Q: What does HSE06 give for Zr$_2$Rh$_2$GaAl (No. 187) (remark: without LO-TO splitting)?
A: The top zone-centre optical mode is 319 cm-1.

Q: What does PBEsol give for MnPt$_2$Sb (No. 225) (remark: without LO-TO splitting)?
A: The top zone-centre optical mode is 167 cm-1.

Task: estimate the PET-MAD-S 1.6 (machine-learned potential) result for Ba2IrCuZn4 (Amm2) (remark: without LO-TO splitting).
Answer: top zone-centre optical mode 185 cm-1

Task: estimate the EAM (force field) result for MoCo$_5$Pt$_6$ (No. 71) (remark: without LO-TO splitting).
Answer: top zone-centre optical mode 236 cm-1

Q: What does MACE-MPA-0 (machine-learned potential) give for Ba$_2$HfNbSe$_6$ (No. 123) (remark: without LO-TO splitting)?
A: The top zone-centre optical mode is 202 cm-1.

Q: What does PET-MAD-S 1.6 (machine-learned potential) give for Sr$_4$In$_2$Zn$_6$Sn$_3$Ge$_5$ (No. 42) (remark: without LO-TO splitting)?
A: The top zone-centre optical mode is 219 cm-1.

Q: What does PET-OMat-S (machine-learned potential) give for CoPtPd$_2$ (No. 119) (remark: without LO-TO splitting)?
A: The top zone-centre optical mode is 212 cm-1.

Q: What does PBEsol give for CsRb$_3$P$_2$F$_{10}$ (No. 25) (remark: without LO-TO splitting)?
A: The top zone-centre optical mode is 713 cm-1.

Task: estimate the PBEsol result for CsNa2TaSe4 (I-42m) (remark: without LO-TO splitting).
Answer: top zone-centre optical mode 273 cm-1

Task: estimate the PET-OMat-S (machine-learned potential) result for RuCo$_3$Ge$_3$Si (No. 146) (remark: without LO-TO splitting).
Answer: top zone-centre optical mode 401 cm-1

Q: What does PET-OMat-S (machine-learned potential) give for La$_8$Y$_2$Sb$_2$SeS$_3$ (No. 12) (remark: without LO-TO splitting)?
A: The top zone-centre optical mode is 265 cm-1.

Q: What does vdW-DF3-opt1 give for NbInF$_3$ (No. 221) (remark: without LO-TO splitting)?
A: The top zone-centre optical mode is 425 cm-1.

Q: What does PBEsol give for Nb$_2$V$_3$Mo (No. 166) (remark: without LO-TO splitting)?
A: The top zone-centre optical mode is 394 cm-1.

Q: What does rigid-ion Morse (force field) give for perovskite magnesium metagermanate (remark: without LO-TO splitting)?
A: The top zone-centre optical mode is 914 cm-1.
Experimentally, MgGeO3 (R-3) has a highest zone-centre phonon of 719 cm⁻¹ (powder, 293 K, Raman spectroscopy).

Q: What does PBEsol give for Ru$_8$Ni (No. 139) (remark: without LO-TO splitting)?
A: The top zone-centre optical mode is 254 cm-1.

Task: estimate the PET-OMat-S (machine-learned potential) result for Cs$_3$Rb$_2$CuSbAs (No. 160) (remark: without LO-TO splitting).
Answer: top zone-centre optical mode 231 cm-1